According to GW (G0W0 from LDA), trigonal BePbSSe (space group #156) has a calculated energy band gap of 0.88 eV. At the GGA-PBEsol level, hexagonal InGaAlP3 (space group #186) shows a C13 of 39.47 GPa, a C33 of 165.1 GPa, a C44 of 33.03 GPa, a Poisson's ratio νH in the Hill approximation of 0.277, an empirically estimated Vickers hardness of 6.171 GPa and a longitudinal acoustic velocity (polycrystalline average) of 5.868 km/s. At the GGA-PBEsol level, tetragonal SnPbS2 (space group #123) shows an atomic volume of 24.7 A^3/atom. At the PBE+U level, monoclinic AgCrS2O8 (space group #12) shows an enthalpy of formation of -1.79 eV atom⁻¹. At the r2SCAN meta-GGA level, tetragonal MgLa2Ge2 (space group #127) (-3% [110] uniaxial strain) shows a density of states within about 0.2 eV of the Fermi energy of 0.340 states/eV per atom. At the Stillinger-Weber (force field) level, Cd4ZnTe5 (space group Imm2) (-3% biaxial strain in the (001) plane) shows an atomic volume of 31.8 A^3/atom. According to GGA-PBE, rhombohedral AgIn (space group #166) has a density of states within about 0.4 eV of the Fermi energy of 0.361 states/eV per atom. In the lab, unstrained Sb2Se3 (Pnma) shows a volume of 26.92 Å³/atom (diffraction). At the PBE+D3(BJ) level, orthorhombic Sb2Se3 (diantimony triselenide) (space group #62) (+1.5% [010] uniaxial strain) shows an atomic volume of 26.5 A^3/atom.